Computed values

monoclinic cupric oxide (space group C2/c) by HSE06+D3 (remark: in its own antiferromagnetic order) → magnetic moment 0.00 μ_B/atom
zirconium trichloride (ZrCl₃) (space group P6₃/mcm) by r2SCAN-L → magnetic moment 0.00 μ_B/atom
vanadium(III) oxychloride (VOCl) (space group Pmmn) by GGA-PBEsol (remark: in its own antiferromagnetic order) → magnetic moment 0.00 μ_B/atom
LaIr₃ (space group R3̄m) by revTPSS → magnetic moment 0.00 μ_B/atom
rock-salt VO (space group Fm-3m) by RPBE (remark: in its own antiferromagnetic order) → magnetic moment 0.00 μ_B/atom
ε-FeSi (space group P213) by revTPSS → magnetic moment 0.00 μ_B/atom; vs expt.: FeSi (phase not stated): saturation moment per atom 0.1 μB (5 K, disordered alloy, per Fe atom, magnetisation measurements)
kalininite (zinc thiochromite) by PBE+U → magnetic moment 0.86 μ_B/atom; vs expt.: saturation moment per atom 0.8571 μB (single crystal, in a saturating field, 1.5 K, pulsed-field magnetisation)
NaYbS₂ (space group R3̄m) by BLYP (remark: in its own antiferromagnetic order) → magnetic moment 0.00 μ_B/atom; vs expt.: saturation moment per atom 0.4 μB (in a saturating field, in the basal plane, high-field magnetization)
triclinic copper tungstate (space group P1̄) by optB86b-vdW (remark: in its own antiferromagnetic order) → magnetic moment 0.00 μ_B/atom
L21 Ru₂VGe by rev-vdW-DF2 → magnetic moment 0.25 μ_B/atom
YFe₃ (space group R3̄m) by GGA-PBEsol → magnetic moment 1.22 μ_B/atom; vs expt.: saturation moment per atom 1.25 μB
rock-salt ytterbium phosphide by revTPSS (remark: in its own antiferromagnetic order) → magnetic moment 0.00 μ_B/atom
hexagonal Sc₃In (space group P6₃/mmc) by revPBE+D3 → magnetic moment 0.38 μ_B/atom; vs expt.: saturation moment per atom 0.05 μB
calcite-type FeBO3 (space group R-3c) by rVV10 (remark: in its own antiferromagnetic order) → magnetic moment 0.00 μ_B/atom
CoP (space group Pnma) by r2SCAN+rVV10 → magnetic moment 0.14 μ_B/atom
copper(I) fluoride (CuF) (space group F4̄3m) by PBE+D3 → magnetic moment 0.00 μ_B/atom